CsCuS in P63/mmc by r2SCAN+rVV10 -> total magnetic moment per atom 0.0 μ_B/atom
NpNiB4 in I4/mmm by DFT (r2SCAN) -> formation energy from the elements -0.2 eV/atom
Br2Li5N in No. 71 by DFT (r2SCAN) -> formation energy from the elements -1.1 eV/atom
NiSc in No. 221 by DFT (PBE) -> theoretical band gap E_g 0.0 eV
Al2HfOs in No. 225 by DFT (r2SCAN) -> theoretical band gap E_g 0.0 eV
orthorhombic SiSr2 by LAK -> formation energy from the elements -0.4 eV/atom [lab value: formation enthalpy -119.1 kJ/mol (powder, 298 K, Knudsen effusion mass spectrometry and weight loss)]
MnCr2O4 in Fd-3m by PBEsol+DMFT at 600 K -> relative spectral weight of the magnetic ions at the poorer edge of that gap 77 %
Ir4Sb6Sn7 in No. 148 by DFT (PBE) -> cell volume per atom 25 A^3/atom
Ba2BiLaO6 in No. 225 by hybrid DFT (HSE06) -> cell volume per atom 17 A^3/atom
CsF6HgIn in No. 47 by DFT (r2SCAN) -> total magnetic moment per atom 0.0 μ_B/atom
Br4Se9V4 in No. 129 by r2SCAN+rVV10 -> formation energy from the elements -0.8 eV/atom
AlCrSe3 in P-3m1 by r2SCAN+rVV10 fit to orders, Monte Carlo -> Curie point from a fit to magnetic orderings 300 K
NaLaI4 in P2/m by HSE06+D3 -> formation energy from the elements -1.6 eV/atom
CaCo2Ni3P3 in Cmcm, no spin by DFT (r2SCAN) -> formation energy from the elements -0.7 eV/atom
LuHfTaO6 in C2/c by DFT (r2SCAN) -> total magnetic moment per atom 0.0 μ_B/atom
K2Ag2F9 in C2/m by DFT (r2SCAN) -> theoretical band gap E_g 0.6 eV
BiLa3Se3 in No. 161 by hybrid DFT (HSE06) -> theoretical minimum direct band gap 0.85 eV
BaCuLuSe3 in No. 63 by DFT (r2SCAN) -> ΔE for loss of solid elemental Se 1.16 eV per Se atom, first-stage gravimetric selenium release capacity 6.4 %
I6Te in No. 11 by r2SCAN+rVV10 -> density 4.51 g/cm3, energy above the convex hull of competing phases 127 meV per atom, atomisation energy per atom 1.57 eV/atom
BrCl4Li5 in No. 63 by DFT (PBE) -> total magnetic moment per atom 0.0 μ_B/atom
AuBiSe2 in No. 164 by HSEsol -> cell volume per atom 24 A^3/atom
CoHf3N in No. 63 by r2SCAN+rVV10 -> formation energy from the elements -1.0 eV/atom
KLa2NbO6 in No. 162, non-spin-polarized by DFT (r2SCAN) -> density 3.95 g/cm3, atomisation energy per atom 6.31 eV/atom
B2IrTa in No. 62 by DFT (PBE) -> total magnetic moment per atom 0.0 μ_B/atom
KNbS2 in P63/mmc by DFT (PBE) -> formation energy from the elements -1.2 eV/atom
BaGeO3 in P212121 by DFT (PBE) -> total magnetic moment per atom 0.0 μ_B/atom
La3LuS6 in P21/c, no spin by DFT (r2SCAN) -> density 4.96 g/cm3, atomisation energy per atom 5.81 eV/atom
O4TiW in No. 12 by DFT (r2SCAN) -> density 7.65 g/cm3, atomisation energy per atom 6.69 eV/atom, density of states at the Fermi energy 0.298 per eV per atom
TiF2 in P42/mnm by r2SCAN+U -> cell volume per atom 13 A^3/atom [lab value: TiF2 (Fm-3m): volume 11.42 Å³/atom (diffraction)]
SrAcMnFeO6 in F-43m by r2SCAN+U -> total magnetic moment per atom 0.8 μ_B/atom
GdKO3Pd in No. 12 by r2SCAN+rVV10 -> density 6.56 g/cm3, energy above the convex hull of competing phases 2 meV per atom, atomisation energy per atom 5.25 eV/atom
Mn3CoNi2As3 in Imm2 by DFT (r2SCAN) -> formation energy from the elements -0.4 eV/atom